Simulation summary

According to GGA-PBEsol, HfTiO4 (P4/nbm) (started as Pban) has a volume of 10 Å³/atom.
At the r²SCAN level, AlHf$_{2}$KO$_{6}$ (P4/mmm) shows a volume of 13 Å³/atom.
At the GFN1-xTB (tight binding) level, NbTi5O12 (C2/m) shows a volume of 9 Å³/atom.
At the SCAN level, Mo$_{2}$N$_{5}$TiZr$_{2}$ (R$\bar{3}$m) shows a volume of 11 Å³/atom.
At the GGA-PBEsol level, AlB$_{2}$Sb$_{3}$ (Imm2) shows a volume of 21 Å³/atom.
According to PET-OMat-S (machine-learned potential), Cu$_{3}$Mn (Pmmm) (-3% isotropic strain within the (001) plane) (remark: doubtful: it relaxed to a cell whose proportions differ from the given one's by over 8%) has a volume of 12 Å³/atom.
At the SevenNet-l3i5 (machine-learned potential) level, HfSi$_{8}$Ti$_{3}$ (C222) (+2% isotropic strain within the (001) plane) shows a volume of 15 Å³/atom.
At the MACE-MPA-0 (machine-learned potential) level, Co$_{5}$NbRuTa (Pmm2) shows a volume of 13 Å³/atom.
At the AM05 level, C$_{2}$SiTaTi$_{2}$ (P$\bar{6}$m2) shows a volume of 12 Å³/atom.
At the GGA-PBE level, PdSi$_{2}$ (P6$_{3}$/mmc) shows a volume of 15 Å³/atom.
At the LDA level, HfO2 (P42/nmc) (-3.6% biaxial strain in the (100) plane) shows a volume of 10 Å³/atom. Experimentally, unstrained HfO2 (P21/c) has a volume of 11.53 Å³/atom (diffraction).
According to r2SCAN+D3(BJ), HfSSe (P3m1) (remark: doubtful) has a volume of 24 Å³/atom.
At the GGA-PBEsol level, AlCaCd (P$\bar{6}$2m) shows a volume of 23 Å³/atom.
At the GGA-PBEsol level, O$_{6}$PbSrTi$_{2}$ (I$\bar{4}$2m) (-1% isotropic strain within the (001) plane) shows a volume of 12 Å³/atom.
According to GGA-PBE, ErFeGe (Pmc21) has a volume of 18 Å³/atom.
At the LDA level, BiSb$_{3}$Te$_{6}$ (R3m) shows a volume of 31 Å³/atom.